DFT results

DD-r²SCANH gives AgSbS16F6 (C2/c) (at 1 GPa) a calculated smallest direct gap of 4.338 eV.
PET-OMat-S (machine-learned potential) gives FeCo3B4 (Pm) (-2.25% uniaxial strain along [010], other dimensions held) an energy relative to the unstrained cell of 5.724 meV/atom and a uniaxial stress, positive in tension of -10.68 GPa.
HSE06+D3(BJ) predicts that S2As2O9 (P21/c) (at 1 GPa) (remark: doubtful: the result may have an error that comes from the set-up or the analysis) has an electron effective mass of 1.63 m_e.
DFT-PBEsol gives YFe2C6 (P6/mmm) (on the lattice of YFe2O6) a magnetic moment of 0.42 μB/atom.
DFT (LDA) gives AgCuCdSiTe4 (I-4) (+1.6% biaxial strain in the (001) plane) a volume of 28.4 Å³/atom.
hybrid DFT (HSE06) gives La4MoSbSe2 (P2/m) a volume of 30.8 Å³/atom.
DFT-PBEsol predicts that CuNi2IO6 (R3) (remark: doubtful: the cells may be in different spin or electronic states, so their differences needn't come from the stated change) has an elastic constant C11 of 222.0 GPa, an elastic constant C12 of 158.6 GPa, an elastic constant C13 of 89.76 GPa, an elastic constant C33 of 147.4 GPa, an elastic constant C44 of 12.80 GPa and a largest spin moment on one atom of 1.323 μB.
DFT (r2SCAN) gives CsBaAs (P-62m) a calculated band gap of 0.37 eV.
MACE-MPA-0 (machine-learned potential) predicts that HfTa3Zn8 (P3m1) has a formation energy of -0.11 eV/atom.
DFT (r2SCAN) predicts that BaTi2O5 (barium dititanate) (C2/m) (+1.12% shear strain between [100] and [010]) has a mean distance to the nearest neighbour of 1.976 Å, a shortest distance from O to its first shell of neighbours of 1.728 Å and a longest distance from O to its first shell of neighbours of 2.163 Å.
hybrid DFT (HSE06) predicts that SrB2PbO6 (R-3) has a calculated band gap of 3.74 eV.
r²SCAN+rVV10 gives corundum-type vanadium sesquioxide (+1% biaxial strain in the (11-20) plane) a volume of 10.0 Å³/atom. Experimentally, unstrained V2O3 (R-3c) has a volume of 9.91 Å³/atom (diffraction).